Simulation summary

crystal  space group  system  theory  remark  result  measured
Ge2Y2Te5  No. 164  -  HSE06@PBE  -  calculated E_g 1.40 eV  -
PdRh2O4  Fd-3m  -  r²SCAN  -  calculated E_g 0.00 eV  -
GeO2  No. 152  under 6 GPa  GGA-PBE  -  calculated minimum direct energy gap 3.040 eV  GeO2 (rutile, P42/mnm) at ambient pressure: band gap 4.68 eV (10 K, optical absorption)
half-Heusler BiPdY  -  -  GGA-PBE  -  lattice parameter a 6.730 angstrom; theoretical density 8.812 g/cc; mean NN distance 2.914 angstrom  a = 6.63 Å (half-Heusler (MgAgAs type), single crystal, X-ray diffraction)
IrMoTi2Si4  No. 6  ε_biax = -4.5% in the (001) plane, all other strains zero  GGA-PBE  -  E(ε) − E(0) 84.38 meV per atom; mean in-plane stress σ_∥ (positive = tensile) -23.23 GPa  -
Al5P3As2  No. 119  -  GFN1-xTB (tight binding)  -  volume 21.5 Å3/atom  -
As4Ga3AlN8  P3m1  on the lattice of In4Ga3AlN8  GGA-PBEsol  -  mean NN distance 1.983 angstrom; mean distance d_avg of the 4 nearest atoms from the As site 2.138 angstrom  -
Al6N5As  Pm  -  GGA-PBEsol  -  volume 12.0 Å3/atom  -
TaSTe  No. 216  -  GGA-PBE  -  volume 25.0 Å3/atom  -
InYN2  No. 123  uniaxial strain ε = +1% along [110]  PW91  doubtful  average DOS within approximately ±0.2 eV of the Fermi level 0.034 states/eV per atom  -
GeSc2Se2Te2  -  ultrathin sheet  GGA-PBE  doubtful  ionisation energy 5.35 eV  -
NbTaC  No. 156  -  LDA  -  volume 13.5 Å3/atom  -